We ran r2SCAN on URuSb2 (space group P4/nmm) (remark: doubtful; without LO-TO splitting) and found that its highest phonon wavenumber at q = 0 (without LO–TO splitting) is 219 cm^-1.
When beta-Ni4Mo is calculated with PET-OMAD-S (machine-learned potential), the average volume per atom is 11.2 Å3/atom. Experimentally, it has a volume of 11.66 Å³/atom (diffraction).